MgZnO2 [P3m1, no. 156] by DFT (PBE) => static dielectric constant ε_0 7.9
Sr2CuTeO6 [I4/m, no. 87] by r2SCAN meta-GGA => unit-cell edge length a 5.424 Å, unit-cell edge length c 8.547 Å, crystal density 6.108 g/cm³, average nearest-neighbour interatomic distance 2.072 Å, distance from oxygen to the closest atom in its first coordination shell 1.916 Å, longest O bond length in the first coordination shell 1.978 Å; vs experimental value: a = 5.432, c = 8.467 Å (powder XRD)